HSE12s predicts that CaLaAgTe3 (P21/m) has a computed band gap E_g of 1.14 eV.

r²SCAN+D3(BJ) gives Hg3Zn2Te5 (Imm2) a computed band gap E_g of 0.31 eV.

HSE06 gives a (010)-cut slab of PbS2 (≈10 Å thick, Pb → Mn substitution at the outermost Pb sites) (remark: doubtful) a computed band gap E_g of 0.48 eV.

LDA predicts that a (110) slab of Co4Zn (I4/m) (11.8-Å-thick slab) has a computed band gap E_g of 0.00 eV.

HSE06 predicts that the (110) surface of ScPdNiGa (F-43m) (10.9 Å film) has a computed band gap E_g of 0.00 eV.

PBEsol gives LuBiO3 (R3c) a computed band gap E_g of 3.02 eV.

HSE03 gives a (11-20) slab of RbAlPH (P63mc) (7.9-Å-thick slab) a computed band gap E_g of 2.34 eV.

r²SCAN gives a (0001) slab of Pd3Se2 (R32) (10.4-Å-thick slab) a computed band gap E_g of 0.00 eV.

r²SCAN gives Zr2Ni2GeSb (I-42d) a computed band gap E_g of 0.00 eV.

HISS gives a (110) film of Ta3W (about 9 Å thick, with V for the outermost W) a computed band gap E_g of 0.00 eV.

When bulk Cs2TeBr6 (Fm-3m) is measured, the optical gap is 2.68 eV (powder, UV-visible absorption). HSE06 gives a (111) slab of vacancy-ordered double perovskite Cs2TeBr6 (12.6-Å-thick slab) a computed band gap E_g of 2.94 eV.

GAM predicts that TaVSi2AsP (P4mm) has a computed band gap E_g of 0.00 eV.

HSE06 predicts that a (010) slab of Cd4HgS4Se (Imm2) (8.3-Å-thick slab) has a computed band gap E_g of 1.97 eV.

HSE06+D3(BJ) predicts that ZrSnSe4 (Pmn21) (remark: doubtful) has a computed band gap E_g of 0.28 eV.

HISS gives Al12Si (Im-3) a computed band gap E_g of 0.00 eV.

HSE06 gives Hf2Mo3Ge4 (P21/c) a computed band gap E_g of 0.00 eV.

r²SCAN predicts that a (110) slab of Rh5Ni (P4/mmm) (7.5-Å-thick slab) has a computed band gap E_g of 0.00 eV.

LDA predicts that Ba5Bi2O2 (C2/m) has a computed band gap E_g of 0.79 eV.

r²SCAN+SOC predicts that a (0001) slab of Sr3RhN3 (P63/m) (13.1-Å-thick slab) has a computed band gap E_g of 0.00 eV.

HSE12 predicts that the (110) surface of MgHgSe2 (I-42d) (10.6 Å film) has a computed band gap E_g of 2.51 eV.

Experiment gives bulk Mg2Si (Fm-3m) a band gap of 0.77 eV (extrapolated to 0 K). rSCAN gives a (311) slab of antifluorite Mg2Si (5.7-Å-thick slab) a computed band gap E_g of 0.00 eV.

r²SCAN+D3(BJ) predicts that NbSn2Te4Se2 (C2/m) has a computed band gap E_g of 0.00 eV.

r²SCAN+rVV10 predicts that RbKPt2O4 (Amm2) has a computed band gap E_g of 0.00 eV.

HSE06+D3 predicts that a freestanding sheet of SrI2 (R-3m) (3 ML) has a computed band gap E_g of 4.97 eV.

r²SCAN gives the (001) surface of ZrPtGa2 (Pnma) (19.7 Å film) a computed band gap E_g of 0.00 eV.

HISS gives a (11-20) slab of CaHgO2 (P63/mmc) (3.6-Å-thick slab) a computed band gap E_g of 5.09 eV.

HISS gives a (10-10) slab of CoNiW2P4 (P-3m1) (8.6-Å-thick slab) a computed band gap E_g of 0.00 eV.

SG4 predicts that a (0001) slab of Ti8Ta6Al (R-3) (11.2-Å-thick slab) has a computed band gap E_g of 0.00 eV.

PBEsol+SOC gives the (100) surface of HfTiCu (P4/nmm) (7.6 Å film) a computed band gap E_g of 0.00 eV.

WC gives a (0001) slab of Mg4PdZn2 (R-3m) (21.6-Å-thick slab) a computed band gap E_g of 0.00 eV.

PBEsol0 predicts that Be2Si2NAs3 (C2) has a computed band gap E_g of 2.09 eV.

HSE06 gives a (11-20) slab of K2Hg2AsSb (P3m1) (7.0-Å-thick slab) a computed band gap E_g of 0.85 eV.